Simulation summary

| Crystal | Space group | System | Functional | Result | experiment |
|---|---|---|---|---|---|
| ZrCu2In | Fm-3m | at 4 GPa | DFT-PBEsol | V/N 15.5 Å³/atom | ZrCu2In (Fm-3m) at ambient pressure: volume 16.15 Å³/atom (diffraction) |
| trigonal Cu3Mg3S4Te2 | P3m1, No. 156 | - | MS0 | D(E) averaged from about 0.4 eV below to about 0.4 eV above E_F 0.581 states/eV per atom | - |
| Pd3Cu | I4/mmm | - | r2SCAN+rVV10 | V/N 14.0 Å³/atom | - |
| monoclinic Cd4Mg2TeSSe4 | C2/m, No. 12 | -2.25% biaxial (001) strain at constant perpendicular cell length | DFT-PBEsol | strain energy per atom 11.34 meV atom⁻¹; mean biaxial stress (tension positive) -3.853 GPa | - |